Cr2Mo2CN3 (P-6m2), P-6m2 order with 20% unlike pairs / MACE-MPA-0 (machine-learned potential) / volume 9 Å^3/atom
CoVSi (Pnma) / PBE / volume 12 Å^3/atom; vs lab value: volume = 12.23 Å³/atom (293 K, diffraction)
NbMoRuCo (Pmmm) / MACE-MPA-0 (machine-learned potential) / volume 15 Å^3/atom
Pb2SSe (Fd-3m) / PBEsol / volume 27 Å^3/atom